rev-vdW-DF2 predicts that Bi3S3Se2 in I4/mmm, #139 has a volume of 25 Å³ per atom.

rev-vdW-DF2 predicts that Pt4NbS4Se6 in P3m1, #156 has a volume of 20 Å³ per atom.

DFT (PBEsol) gives O3-CoNaO2 in R-3m, #166 (-0.5% uniaxial strain along [1-100]) a volume of 9 Å³ per atom.

MACE-MPA-0 (machine-learned potential) gives Sn3NiRu2La3 in P-62m, #189 a volume of 22 Å³ per atom.

MACE-MPA-0 (machine-learned potential) predicts that CoV5Si2 in P-4m2, #115 (+2.4% uniaxial strain along [110]) has a volume of 12 Å³ per atom.

DFT (PBEsol) predicts that Bi6S2Te7 in C2/m, #12 has a volume of 32 Å³ per atom.

BEEF-vdW predicts that Fe2RuCr in P4/mmm, #123 (+0.8% uniaxial strain along [110]) (remark: doubtful) has a volume of 12 Å³ per atom.

Experimentally, C3H9ClSi (P21/m) has a volume of 11.72 Å³/atom (157 K, diffraction). r2SCAN+D3(BJ) predicts that C3H9ClSi in P21/m, #11 (remark: doubtful: two programs disagree under rVV10) has a volume of 11 Å³ per atom.

r2SCAN meta-GGA predicts that NiCoRuSi6 in Imm2, #44 (at 6 GPa) has a volume of 13 Å³ per atom.

PET-MAD-S 1.6 (machine-learned potential) predicts that Ag6Pt in R-3m, #166 (at 10 GPa) has a volume of 16 Å³ per atom.

EAM (force field) gives Pt5Au in P-62m a volume of 15 Å³ per atom.

MACE-MPA-0 (machine-learned potential) predicts that Pd2P in Cmc21, #36 has a volume of 15 Å³ per atom.

r2SCAN meta-GGA gives Cd4SSe2Te in Amm2, #38 a volume of 30 Å³ per atom.

DFT-LDA predicts that Pb3ZnPt4Y2 in P-4m2, #115 has a volume of 21 Å³ per atom.

MACE-MPA-0 (machine-learned potential) gives Cu4Ag in P42/m, #84 a volume of 13 Å³ per atom.

DFT (PBEsol) gives AlNi4Ca4 in C2/m, #12 (-0.75% biaxial strain in the (010) plane) a volume of 20 Å³ per atom.